First-principles data

AlGaO3 (R3c), under 2.5 GPa pressure by MACE-MPA-0 (machine-learned potential) -> atomic volume 9.2 Å³/atom
AlInAsSb (Pmm2) by PET-OMat-S (machine-learned potential) -> atomic volume 29.7 Å³/atom
RbOH (Cmcm) by PET-MAD-S 1.6+D3(BJ) (machine-learned potential) -> atomic volume 16.2 Å³/atom
ZnCoO2 (P-4m2) by MACE-MPA-0 (machine-learned potential) -> atomic volume 12.4 Å³/atom
CrSi (P63/mmc), ferromagnetic by PBE -> atomic volume 17.3 Å³/atom [observed: CrSi (P213): volume 12.33 Å³/atom (diffraction)]
AlGa4InP6 (Cm), (100) in-plane biaxial strain of +0.5% by GFN1-xTB (tight binding) -> atomic volume 22.9 Å³/atom
cotunnite HfO2, under 3 GPa pressure by PET-OMAD-S (machine-learned potential) -> atomic volume 9.6 Å³/atom [observed: HfO2 (P21/c) at ambient pressure: volume 11.53 Å³/atom (diffraction)]
ZrO2 (P42/nmc), +2% uniaxial strain along [001] by PBEsol -> atomic volume 11.3 Å³/atom [observed: unstrained ZrO2 (P42/nmc): volume 11.13 Å³/atom (diffraction)]
Sc3InGa2N6 (C2/c) by PBEsol -> atomic volume 10.9 Å³/atom
TiHf3O8 (I-42m) by revPBE -> atomic volume 11.3 Å³/atom
TaWO5 (Amm2) by PET-OMat-S (machine-learned potential) -> atomic volume 14.2 Å³/atom
WMoS4 (R3m), +1.2% biaxial strain in the (0001) plane by GFN1-xTB (tight binding) -> atomic volume 17.5 Å³/atom
NbTaAlYO8 (P2), +2% strain applied along the [010] axis by PBEsol -> atomic volume 11.5 Å³/atom
fcc Cu by optB86b-vdW -> atomic volume 11.7 Å³/atom [observed: volume 11.50 Å³/atom (diffraction)]
SnZrO4 (P-4m2) by PET-OMAD-S (machine-learned potential) -> atomic volume 11.3 Å³/atom
Sb2S2Te (I4/mmm), under 1.5 GPa pressure by r2SCAN -> atomic volume 25.0 Å³/atom